How well do first-principles methods describe C8H20N6O4S2 (P-1)?

Volume: calculated: r2SCAN+rVV10 8.81 Å³/atom | expt.: 9.39 Å³/atom (298 K, diffraction)